Computed values

crystal & symmetry & theory & remark & result & experiment \\
\hline
barium pentatitanate (BaTi$_{5}$O$_{11}$) & P2$_{1}$/c, monoclinic & r²SCAN+D3 & - & lattice constant a 7.519 Å; b-axis lattice constant 14.037 Å; unit cell dimension c 9.898 Å; lattice parameter β 130.24 ° & - \\
lithium tetrahydroborate (LiBH$_{4}$) & Pnma, orthorhombic & revPBE & it relaxed far from the starting structure & lattice constant a 8.609 Å; b-axis lattice constant 4.475 Å; unit cell dimension c 6.081 Å & - \\
K$_{2}$Sn$_{2}$S$_{5}$ & C2/c, monoclinic & DFT-r2SCAN & - & lattice constant a 11.130 Å; b-axis lattice constant 7.835 Å; unit cell dimension c 11.678 Å; lattice parameter β 108.29 ° & - \\
half-Heusler HfCoSb & F$\bar{4}$3m, cubic & vdW-DF2 & - & shear modulus of a randomly oriented polycrystal 65.4 GPa; Young's modulus (isotropic average) 165 GPa; ν (polycrystalline) 0.263; elastic tensor component C$_{11}$ 218 GPa; elastic tensor component C$_{12}$ 65.5 GPa; elastic tensor component C$_{13}$ 65.5 GPa & Young's modulus = 192 GPa (half-Heusler, polycrystal, PEM) \\
molybdenum borocarbide (Mo$_{2}$BC) & Cmcm, orthorhombic & r²SCAN0 & - & shear modulus of a randomly oriented polycrystal 220 GPa; Young's modulus (isotropic average) 551 GPa; ν (polycrystalline) 0.250; elastic tensor component C$_{11}$ 631 GPa; elastic tensor component C$_{12}$ 232 GPa; elastic tensor component C$_{13}$ 229 GPa & Young's modulus = 460 GPa (orthorhombic) \\
potassium iodide (KI) & Fm$\bar{3}$m, cubic & PBE0 & without LO-TO splitting & highest optical phonon frequency at Γ 91 cm-1 & KI (Fm-3m): highest zone-centre phonon = 101 cm⁻¹ (film, far-infrared transmission) \\
beta-disodium disulfide & - & rev-vdW-DF2 & - & lattice constant a 4.462 Å; unit cell dimension c 10.181 Å & a = 4.494, c = 10.228 Å (X-ray rotation and powder photographs) \\
lead germanate (Pb$_{5}$Ge$_{3}$O$_{11}$) & P3, trigonal & HSEsol & - & shear modulus of a randomly oriented polycrystal 23.1 GPa; Young's modulus (isotropic average) 57.5 GPa; ν (polycrystalline) 0.242; elastic tensor component C$_{11}$ 69.5 GPa; elastic tensor component C$_{12}$ 25.9 GPa; elastic tensor component C$_{13}$ 15.0 GPa & shear modulus = 23.91 GPa (trigonal, single crystal, 298 K, Hill average of single-crystal constants, adiabatic, resonance), Poisson's ratio = 0.249 (trigonal, single crystal, 298 K, Hill average of single-crystal constants, adiabatic, ultrasonic pulse), C11 = 67.8 GPa (298 K, ultrasonic pulse superposition), C12 = 25.7 GPa (298 K, ultrasonic), C13 = 17.9 GPa (298 K, ultrasonic pulse superposition) \\